Calculated properties

| compound | symmetry | case | method | highest spin magnetic moment among all atomic sites [μB] | lab value |
|---|---|---|---|---|---|
| Pb2CuTeO6 | I4/m, tetragonal | - | PBEsol | 0.586 | - |
| Nb3Fe20B6 | Fm-3m | - | PBE | 1.990 | - |
| rutile-type iron difluoride | - | biaxially strained by +1% in the (001) plane | WC | 3.766 | unstrained FeF2 (P42/mnm): ordered moment 4.05 μB (for Fe, at a low temperature) |
| NiPtF6 | R-3 | +0.75% biaxial strain in the (0001) plane | LDA+U | 1.712 | - |
| CoNiTi2O6 | R3, rhombohedral | - | PBE+U | 2.710 | - |
| NbV2Ge2 | P4/mbm, tetragonal | - | PBE | 0.000 | - |
| LaCo2Ga2 | P4/nmm, tetragonal | - | PBE | 0.010 | - |
| SrScFeO4 | P2_12_12_1, orthorhombic | - | r2SCAN | 3.980 | - |